First-principles data

| formula | symmetry | functional | cell volume per atom [A^3/atom] | experiment |
|---|---|---|---|---|
| lead metastannate | Imma, orthorhombic | r2SCAN | 13.5 | PbSnO3 (Fd-3m): volume = 15.39 Å³/atom (diffraction) |
| SmAlO3 | R-3c | r2SCAN | 10.4 | SmAlO3 (Pnma): volume = 10.46 Å³/atom (diffraction) |
| La2Ni2In | Cmmm | r2SCAN | 23.1 | - |
| La2GdAcO6 | P21, monoclinic | r2SCAN | 16.9 | - |